Computed values

crystal  space group  system  theory  remark  result  expt.
FeRu3Zn2Pb2  I4mm, tetragonal  -  PBE  -  net magnetization 0.37 μ_B/atom  -
PZT 50/50  P4/mmm, tetragonal  -  LDA  -  volume per atom 12.8 Å^3/atom  -
HfZrTi2O8  C2/m, monoclinic  -  PBE  -  volume per atom 11.7 Å^3/atom  -
LaAgO2  R-3m, rhombohedral  -  PBE+D3(BJ)  -  volume per atom 19.6 Å^3/atom  -
aluminum antimonide  F-43m, cubic  -  PBE  -  volume per atom 30.1 Å^3/atom  volume 28.86 Å³/atom (diffraction)
Ba2TaZrO6  P4/mmm  at 5 GPa  r²SCAN  -  mean density of states in a window of roughly ±0.2 eV centred on E_F 0.187 states/eV per atom  -
sodium hydride  Fm-3m, cubic  +1% biaxial strain parallel to (001)  r²SCAN  -  elastic strain energy 0.113 meV/atom; avg. in-plane stress (+ = tension) 0.541 GPa  -
GeScSb3S7  P3m1, trigonal  -  rVV10  without LO-TO splitting  maximum zone-center phonon frequency (no LO-TO splitting) 308 cm^-1  -
Al4AsPSb2  Pm  at 1.5 GPa  PBE  -  theoretical band gap E_g 0.64 eV  -
CuInO2  P4mm  -  LDA  -  E_form -0.91 eV/atom  -
SrGaSnH  P3m1, trigonal  -  WC  -  theoretical minimum direct energy gap 0.318 eV  -
KLaZr2O6  P4/mmm, tetragonal  fixed KLaTi2O6 cell  r²SCAN  -  min. optical phonon freq. at Γ (imag. as negative) -147.1 cm^-1  -
BaCaZr2O6  P4/mmm, tetragonal  -  BLYP  -  theoretical band gap E_g 3.11 eV  -
Mg2Pd3O8  P6_3mc, hexagonal  -  PBEsol  doubtful  hole effective mass (harmonic mean over directions) 3.839 m0  -
C49-titanium disilicide  -  -  PET-OMat-S (machine-learned potential)  -  volume per atom 14.4 Å^3/atom  TiSi2 (Fddd): volume 14.14 Å³/atom (diffraction)
ordered AlAs0.5Sb0.5  P3m1, trigonal  uniaxial strain ε = +1% along [0001]  PBE+D3(BJ)  -  theoretical minimum direct energy gap 0.364 eV  -
Y2GaAlO6  R3  -  SevenNet-0+D3(BJ) (machine-learned potential)  -  K_0 148 GPa  -
BaSrTi2O6  R3m  +1.5% biaxial strain in the (0001) plane  PBEsol  -  (0001) out-of-plane strain -0.583 %  -
NaLiNb2S6  R32  -  PBEsol  -  mean density of states in a window of roughly ±0.2 eV centred on E_F 0.120 states/eV per atom  -
BaAs2  P6/mmm, hexagonal  -  PBEsol  -  E_form -0.79 eV/atom  -
HfNb3S8  P-3m1, trigonal  -  GFN1-xTB (tight binding)  doubtful: it relaxed to a cell whose proportions differ from the given one's by over 8%  volume per atom 16.8 Å^3/atom  -
NaSb  P4/mmm, tetragonal  fixed NaPb cell  MACE-MPA-0 (machine-learned potential)  -  min. optical phonon freq. at Γ (imag. as negative) 85.78 cm^-1  -
rhombohedral barium titanate  -  -2.4% biaxial strain parallel to (0001)  LDA  -  volume per atom 11.9 Å^3/atom  unstrained BaTiO3 (R3m): volume 12.84 Å³/atom (diffraction)
ordered W0.5Mo0.5N  Pmc2_1, orthorhombic  +1.5% biaxial strain parallel to (100)  SevenNet-l3i5 (machine-learned potential)  -  elastic strain energy 9.115 meV/atom; avg. in-plane stress (+ = tension) 9.447 GPa  -
Pt2NiCuAl4  Amm2, orthorhombic  +4.5% [001]/[010] shear strain  r²SCAN  -  mean density of states in a window of roughly ±0.2 eV centred on E_F 0.270 states/eV per atom  -
thallium tetrafluoroaluminate  P4/mmm, tetragonal  uniaxially strained by +3% along [001], zero transverse strain  LDA  -  theoretical minimum direct energy gap 4.160 eV  -
Sr2FeVO6  P4/mmm, tetragonal  4 GPa  PBEsol  -  volume change -2.144 %  -
lead hafnate  R3m, rhombohedral  +2% biaxial (0001) strain at constant perpendicular cell length  LDA  -  elastic strain energy 12.53 meV/atom; avg. in-plane stress (+ = tension) 7.180 GPa  -
MgZnO2  Pmn21  +2% biaxial strain in the (001) plane  PBE+D3(BJ)  -  CBM effective mass 0.28 m0  -
PtCoNi2Si4  Pm, monoclinic  -  SevenNet-0 (machine-learned potential)  doubtful: it relaxed to a cell whose proportions differ from the given one's by over 8%  K_0 171 GPa  -
RuWCrN3  P3m1  -  WC  -  mean density of states in a window of roughly ±0.2 eV centred on E_F 0.570 states/eV per atom  -
TiSn3S7Te  R3m  +1.5% biaxial strain in the (0001) plane  PBE  -  volume per atom 25.4 Å^3/atom  -